| compound | space group | system | functional | calculated band gap E_g [eV] | experiment |
|---|---|---|---|---|---|
| RbLi2CuO2 | I4mm | on the lattice of KLi2CuO2 | AM05 | 2.52 | - |
| lead strontium hafnium oxide PbSrHf2O6 | #123 | - | HSE06@PBE | 4.66 | - |
| TiNbRu4Al2 intermetallic | #166 | +1% (0001) biaxial strain, out-of-plane dimension fixed | GGA-PBE | 0.00 | - |
| potassium mercury oxide K2HgO2 | #139 | uniaxially strained by -0.5% along [110] | GGA-PBEsol | 2.15 | - |
| tin platinum sulfide SnPtS4 | - | 2D sheet | HSE | 2.17 | - |
| tantalum niobium vanadium oxide Ta2NbVO10 | #6 | P = 1.5 GPa | GLLB-SC | 2.89 | - |
| gallium aluminum arsenide Ga3AlAs4 | #38 | P = 2 GPa | HSE03 | 1.30 | Ga0.75Al0.25As (alloy, F-43m): band gap = 1.81 eV (film, 300 K, direct, reflectivity) |
| aluminum gallium nitride Al3GaN4 | #6 | - | HSE | 4.74 | Al0.75Ga0.25N (alloy, wurtzite, P63mc): band gap = 5.25 eV (film, 300 K, deep-UV photoluminescence) |